Calculated properties

Calculations on WTaKN₄ (space group I4̄) with HSE06 yield a volume of 21.0 Å³/atom.
With r2SCAN+rVV10, we obtain for CaSrSi (space group Pnma) a volume of 29.9 Å³/atom. Experiment gives CaSrSi (Pnma) a volume of 30.63 Å³/atom (diffraction).